Simulation summary

A Na dopant on a Mo site (Na_Mo) in WC-type MoN (1-in-27 replacement) was studied in r2SCAN meta-GGA, where its unit cell dimension a equals 2.865 Å, its c lattice constant equals 2.837 Å, its mean distance between the dopant and its 6 nearest neighbours equals 2.270 Å and its volume change per atom equals 0.114 %.

A vanadium dopant on a Hf site in cubic HfFe4Pt (space group F-43m) (1-in-4 replacement) was studied in DFT (PBEsol) (remark: doubtful), where its unit cell dimension a equals 6.701 Å, its mean distance between the dopant and its 16 nearest neighbours equals 2.771 Å and its volume change per atom equals -2.272 %.

Within r2SCAN meta-GGA, Pd3Ag2Sn (space group P2/m) is found to have a unit cell dimension a of 4.713 Å, a cell parameter along the b axis of 6.001 Å, a c lattice constant of 7.131 Å, a theoretical density of 10.95 g/cm3, a mean NN distance of 2.754 Å and an angle between the a and c axes of the conventional cell of 100.5 deg.

A Rh dopant on a Fe site (Rh_Fe) in L12 Fe3Ge (1-in-24 replacement) was studied in r2SCAN meta-GGA, where its unit cell dimension a equals 3.678 Å, its mean distance between the dopant and its 12 nearest neighbours equals 2.630 Å and its volume change per atom equals 0.952 %.

Within r2SCAN meta-GGA, a Mo dopant on a W site (Mo_W) in tetragonal ZrW4O12 (space group I4/mmm) (1-in-8 replacement) is found to have a unit cell dimension a of 7.625 Å, a c lattice constant of 7.316 Å, a mean distance between the dopant and its 6 nearest neighbours of 1.960 Å and a volume change per atom of -0.061 %.

tetragonal LiUN2 (space group I41/amd) was studied in DFT (PBEsol), where its unit cell dimension a equals 4.324 Å, its c lattice constant equals 11.02 Å, its theoretical density equals 8.805 g/cm3, its mean NN distance equals 2.209 Å and its minimum atomic pair distance r_min equals 2.209 Å. When it is measured, a = 4.391, c = 11.044 Å (diffraction).

Ga2SbS4 (space group I4/m) was studied in r2SCAN meta-GGA, where its unit cell dimension a equals 7.391 Å, its c lattice constant equals 6.087 Å, its theoretical density equals 3.889 g/cm3, its mean NN distance equals 2.363 Å and its minimum atomic pair distance r_min equals 2.296 Å.

A slab cut parallel to the (010) plane of MgOsO4 (thickness ≈ 13 Å, indexed as {110} in the underlying tetragonal cell) was studied in DFT (PBEsol), where its unit cell dimension a equals 3.127 Å, its cell parameter along the b axis equals 6.399 Å, its mean NN distance equals 1.904 Å and its vertical height h between the lowest and highest atoms equals 12.31 Å.

Within r2SCAN+rVV10, orthorhombic W2Se3Te (space group Pmm2) is found to have a unit cell dimension a of 3.358 Å, a cell parameter along the b axis of 13.52 Å and a c lattice constant of 5.809 Å.

Within DFT (PBEsol), tetragonal VIr2 (space group I41/amd) is found to have a unit cell dimension a of 3.768 Å, a c lattice constant of 23.04 Å, a theoretical density of 17.68 g/cm3, a mean NN distance of 2.647 Å and a minimum atomic pair distance r_min of 2.638 Å.

Within r2SCAN meta-GGA, Al substituting for B in CuHg2BSe4 (space group I-4) (1 in 5) is found to have a unit cell dimension a of 5.796 Å, a c lattice constant of 10.94 Å, a mean distance between the dopant and its 4 nearest neighbours of 2.382 Å and a volume change per atom of 2.398 %.

orthorhombic Y4RuSe3 (space group Cmmm) was studied in r2SCAN meta-GGA, where its unit cell dimension a equals 8.529 Å, its cell parameter along the b axis equals 11.58 Å, its c lattice constant equals 3.963 Å, its theoretical density equals 5.887 g/cm3, its mean NN distance equals 2.778 Å and its mean Ru–neighbor distance (6 nearest neighbors) equals 2.761 Å.